Calculated properties

sodium tungsten oxide Na₂WO₄ in Fd3̄m | r2SCAN+U | magnetic moment per atom: 0.00 Bohr magnetons per atom
bismuth hafnium tin oxide Bi₂Hf₃₅Sn₁₁O₉₆ in P2 | r²SCAN | E_form: -3.21 eV per atom
K2SrB3CN2 in C2 | r2SCAN+rVV10 | E_form: -0.69 eV per atom
AgScTe₆TiZr in P312 | r²SCAN | E_form: -0.92 eV per atom
palladium scandium oxide PdScO₂ in R3̄m | r²SCAN | bulk modulus K: 156 GPa
LiHoS2 in R-3m | r²SCAN (remark: 4f moments left out) | magnetic moment per atom: 0.00 Bohr magnetons per atom
aluminum vanadium oxide Al₃VO₆ in R3 | SCAN (remark: the magnetic order is undecided) | highest magnetic moment on any atom: 1.51 Bohr magnetons | magnetisation μ_0M: 0.26 T | energetic preference for ferromagnetism over the lowest-lying alternative ordering: -3 meV per magnetic atom
face-centered cubic Pd | r²SCAN | average volume per atom: 15.0 A^3/atom [experimental value: volume 14.71 Å³/atom (diffraction)]
lutetium chromium oxide Lu₂CrO₆ in P2₁2₁2₁, (011) facet, on: anion | r²SCAN | H adsorption energy at an anion site: -2.39 eV
lanthanum bismuth palladium selenide La₁₂Bi₃PdSe₈ in C2/m | r2SCAN+rVV10 | E_form: -1.88 eV per atom
ZrCu₄Cd intermetallic in F4̄3m, (111) facet | r²SCAN | surface energy γ: 1.76 J/m^2
O₂₁Y₁₀ in C2/m | r2SCAN+rVV10 | mass density: 5.13 g/cc | energy relative to competing phases: 38 meV/atom | cohesive energy: 6.48 eV per atom
CuGe₆Lu₇NiZr in P1̄ | r²SCAN | shear elastic modulus: 57 GPa | elastic modulus (E): 143 GPa
Hf₂Zr₄AgHg intermetallic in Pmmm, (211) facet | r2SCAN+rVV10 | work function Φ: 3.74 eV
TbBiCu2O2S2 in P4mm, (101) surface | r²SCAN (remark: may be polar) | surface energy γ: 0.82 J/m^2
silver palladium indium telluride AgPdIn₂Te₄ in I4̄2m | r2SCAN+rVV10 | E_form: -0.27 eV per atom
lanthanum tin selenide La₂SnSe in R3̄m | r²SCAN | E_form: -1.57 eV per atom
silver antimonide Ag₁₁Sb in C2/m | r²SCAN | average volume per atom: 18.1 A^3/atom
CuH₂O₈S₂ in P1̄ | r2SCAN+U+rVV10 | theoretical band gap E_g: 2.53 eV
yttrium nickel silicide YNi₂Si₂ in I4/mmm, (103) facet, no spin | r²SCAN | surface energy γ: 1.58 J/m^2
F₂₄Ge₆MoNbTi in P1̄ | r2SCAN+U+rVV10 | shear elastic modulus: 10 GPa | elastic modulus (E): 25 GPa
Ni₂Cu₂Zn₃Sn intermetallic in P6₃/mmc | HSE | average volume per atom: 13.7 A^3/atom
NaCu₄Zn₅Sn₂ intermetallic in P4/mbm, (100) facet | r²SCAN | work function Φ: 3.77 eV
B₁₆Bi₈Fe₇LaO₄₈ in P1̄ | a learned potential, on a structure that the potential relaxed and DFT didn't | MLIP-relaxed volume (no DFT relaxation): 10.90 A^3/atom | ΔE_f with both energy and relaxation from an ML potential instead of DFT: -2.165 eV per atom | energy relative to competing phases from a machine-learning potential, on a geometry optimized with the potential but not with DFT: 37 meV/atom